DFT results

Calculations on dinickel silicide (space group P-62m) with MACE-MPA-0 (machine-learned potential) yield a volume per atom of 11.0 Å^3/atom. Experiment gives Ni2Si (P63/mmc) a volume of 10.51 Å³/atom (diffraction).
Calculations on Sr substituting for Y in cubic Laves phase YCo2 (space group Fd-3m) (25% Sr) with WC yield an electronic DOS in a window of about ±0.4 eV centered on the Fermi energy of 1.281 states/eV per atom, a spin polarisation in the vicinity of the Fermi level of -48.32 %, a net spin magnetic moment per cell of 7.121 μ_B and a maximum site-projected spin moment of 1.065 μ_B.
Calculations on the (010) surface plane of AgCuGeSe3 (space group Cc) (18.1 Å thick film) with PBEsol yield an electron affinity of 4.84 eV.
Calculations on a sheet of Sn3PtS8 (space group R-3m) (1 layer) with LDA yield an electron affinity of 4.97 eV.
With r²SCAN, we obtain for substitutional carbon on the boron site in CaBSi (space group P-6m2) (dopant: C, 25%) an electronic DOS in a window of about ±0.4 eV centered on the Fermi energy of 0.312 states/eV per atom.
With PBEsol, we obtain for substitutional phosphorus on the germanium site (site 2 of 7) in Sn3Ge7Si6 (space group Cm) (1 in every 14 substituted) (remark: doubtful) an electronic DOS in a window of about ±0.4 eV centered on the Fermi energy of 0.165 states/eV per atom.
Calculations on Pt2NiCuAl6 (space group P3m1) with r²SCAN yield a volume per atom of 15.1 Å^3/atom.
Calculations on the (100) surface plane of Hg5Se2Te3 (space group I-4m2) (9.0 Å thick film) with TM yield a theoretical E_g^dir of 0.683 eV.
Calculations on Ni3GeTe2 (space group P63/mmc) with r²SCAN+rVV10 yield a volume per atom of 18.0 Å^3/atom.
Calculations on the (010) surface plane of Ag2TeS2Se (space group Cmc2_1) (4.2 Å thick film) with MS1 yield an IP of 5.12 eV.
Calculations on the (11-20) surface plane of SrCa2N2 (space group P-3m1) (11.8 Å thick film) with r²SCAN+rVV10 yield an electron affinity of 1.98 eV.
With BEEF-vdW, we obtain for HfZrTiIn (space group Pmmm) an electronic DOS in a window of about ±0.4 eV centered on the Fermi energy of 1.123 states/eV per atom and a ΔE_mix vs. P4/mmm HfTi2In and P4/mmm HfZr2In of 9.589 meV per atom.
With r²SCAN, we obtain for Sc4PTeS2 (space group Imma) a mass per unit volume of 4.116 g/cm³, a mean nearest-neighbor separation of 2.667 Å, a lattice parameter along the a axis of 7.676 Å, a cell parameter along the b axis of 10.93 Å, a unit-cell parameter c of 7.740 Å and an average distance between Te and its 6 nearest neighbours of 2.731 Å.
With PET-OMat-S (machine-learned potential), we obtain for substitutional indium on the calcium site in CaB2C2 (space group I4/mcm) (1 in every 8 substituted) an energy of substitution of 4.12 eV.
Calculations on a (001) slab of Ti2Co (approximately 10 Å thick, {100} in cubic notation) with PBEsol yield a net spin moment of 0.00 μ_B/atom.
Calculations on the (110) surface plane of Co5Pd (space group P4/mmm) (3.6 Å thick film) with PBEsol yield a net spin moment of 1.58 μ_B/atom.
Calculations on Ta3W5 (space group Im-3m) with r²SCAN yield an electronic DOS in a window of about ±0.4 eV centered on the Fermi energy of 0.545 states/eV per atom, a G_Hill of 97.89 GPa, a Hill Young's modulus E_H of 262.5 GPa, a single-crystal elastic constant C11 of 432.4 GPa, a single-crystal elastic constant C12 of 196.0 GPa and a single-crystal elastic constant C44 of 86.28 GPa.
With PBEsol, we obtain for the (110) surface plane of W3Cr (space group Fm-3m) (6.5 Å thick film) a surface energy per unit area of 3.58 J m⁻².
With HSE06, we obtain for KInBr3 (space group P-3) a theoretical widest gap in the density of states around E_F of 3.408 eV and a theoretical highest occupied to lowest unoccupied eigenvalue gap of 3.408 eV.
With HSE06, we obtain for the (010) surface plane of CaAu3Sn3 (space group P2_1/m) (4.7 Å thick film) (remark: doubtful) an electronic DOS in a window of about ±0.2 eV centered on the Fermi energy of 0.229 states/eV per atom.
Calculations on YMoN3 (space group P2_1/m) with PET-OMat-S (machine-learned potential) yield a volume per atom of 15.6 Å^3/atom.
With optB88-vdW, we obtain for Si substituting for As in Ga4P2AsSb (space group Pm) (1 in 4) (remark: doubtful: it includes the strain energy of another functional's geometry) an energy of substitution of 0.90 eV.
With r²SCAN, we obtain for NaScAs2O7 (space group C2) a volume per atom of 13.1 Å^3/atom.
Calculations on CoPt2 (space group I4_1/amd) with r²SCAN yield an electronic DOS in a window of about ±0.4 eV centered on the Fermi energy of 0.791 states/eV per atom, a spin polarisation in the vicinity of the Fermi level of -40.10 % and a maximum site-projected spin moment of 2.281 μ_B.